| Formula | Space group | System | Method | Remark | Result | measured |
|---|---|---|---|---|---|---|
| ScInN₂ | R3̄m, no. 166 | - | PET-OMat-S+D3(BJ) (machine-learned potential) | - | shear modulus (Hill average) 104.9 GPa; Young's modulus (Hill average) 262.6 GPa; elastic constant C11 353.3 GPa; elastic constant C12 103.2 GPa; elastic constant C13 89.63 GPa; elastic constant C33 317.3 GPa | - |
| LiPtF₆ | R3̄, no. 148 | +0.5% uniaxial strain parallel to [0001] | MACE-MPA-0 (machine-learned potential) | - | volume 13.7 Å³ per atom | - |
| Ni₄AgZn₅ | P4/mmm, no. 123 | +1.5% uniaxial strain parallel to [110] | DFT (LDA) | - | density of states within about 0.2 eV of the Fermi level 0.378 states/eV per atom | - |
| CsRbHfF₆ | P3m1, no. 156 | +2% uniaxial strain parallel to [112̄0] | MACE-MPA-0 (machine-learned potential) | - | energy relative to the unstrained cell 0.548 meV/atom; uniaxial stress, positive in tension 0.419 GPa | - |
| Al₈BSi₅ | R3̄m, no. 166 | - | DFT (PBE) | - | density of states within about 0.4 eV of the Fermi level 0.293 states/eV per atom | - |
| ZrO2 | P42/nmc | - | DFT (PBE) | - | lowest optical phonon at the zone centre (negative if imaginary) 72.86 cm⁻¹ | - |
| CdZnMn4O8 | F222 | - | LAK | doubtful: it includes the strain energy of another functional's geometry | formation energy -2.03 eV per atom | - |
| Ge₃Si₃N₈ | R3, no. 146 | - | PBE0@PBE | - | calculated band gap 5.06 eV | - |
| Ge₇Si | Amm2, no. 38 | shear strain of +2.25% between the [001] and [100] directions | PET-OMAD-S (machine-learned potential) | without LO-TO splitting | highest zone-center phonon 378 cm⁻¹ | - |
| SnGeO₂ | P4/nmm, no. 129 | (001) biaxial strain, ε = +1.5% | rev-vdW-DF2 | - | lattice constant a 3.784 Å; lattice constant c 9.144 Å; density 5.664 g/cm³; mean distance to the nearest neighbour 2.179 Å; shortest distance from O to its first shell of neighbours 2.126 Å; longest distance from O to its first shell of neighbours 2.233 Å | - |
| Ti₂CN | Pmm2, no. 25 | - | DFT (PBE) | - | density of states within about 0.2 eV of the Fermi level 0.740 states/eV per atom; mean Fermi velocity 2.297 10⁵ m/s | - |
| δ-niobium mononitride | - | - | optB88-vdW | - | volume 10.9 Å³ per atom | volume = 10.47 Å³/atom (diffraction) |
| AgYO₂ | P6₃/mmc, no. 194 | (112̄0) biaxial strain, ε = -0.5% | DFT (PBEsol) | - | lowest optical phonon at the zone centre (negative if imaginary) 27.14 cm⁻¹; mean electronic relative permittivity 5.129; long-wavelength refractive index (mean over directions) 2.265 | - |
| GeBi₂Te₄ | - | 2D sheet | DFT (PBE) | doubtful | electron affinity 4.92 eV | - |
| Hf₆TaSi₇ | C2/m, no. 12 | - | PET-OMat-S (machine-learned potential) | - | lowest optical phonon at the zone centre (negative if imaginary) 59.55 cm⁻¹ | - |
| WO3 | P4/nmm | - | PET-OMAD-S (machine-learned potential) | - | volume 13.9 Å³ per atom | volume = 13.83 Å³/atom (diffraction) |
| 2H-CuScO2 | P63/mmc | - | CHGNet 0.3.0 (machine-learned potential) | - | volume 13.0 Å³ per atom | volume = 12.78 Å³/atom (11 K, diffraction) |
| Y₃Ga₄N₇ | C2/m, no. 12 | - | DFT (r2SCAN) | doubtful | electron effective mass 0.23 electron masses | - |
| Ta₃Nb₃CN₅ | Cm, no. 8 | (001) biaxial strain, ε = +1.6% | DFT (PBEsol) | - | volume 10.7 Å³ per atom | - |
| AlVO3 | R3c | - | PET-OMat-S (machine-learned potential) | - | lowest optical phonon at the zone centre (negative if imaginary) 233.9 cm⁻¹ | - |
| BaSr3F8 | R-3m | +0.5% biaxial strain in the (0001) plane | PET-MAD-S 1.6+D3(BJ) (machine-learned potential) | - | volume 17.0 Å³ per atom | - |
| fcc copper | - | - | DFT (PBE) | - | bulk modulus 143 GPa | bulk modulus = 140 GPa (cold-drawn) |
| SiGe | Cm, no. 8 | - | PET-OMat-S (machine-learned potential) | - | energy relative to the Pmma order -0.758 meV/atom | - |
| Lu₅Fe₁₉C₆ | P6/mmm, no. 191 | - | DFT (PBE) | - | volume 11.8 Å³ per atom | - |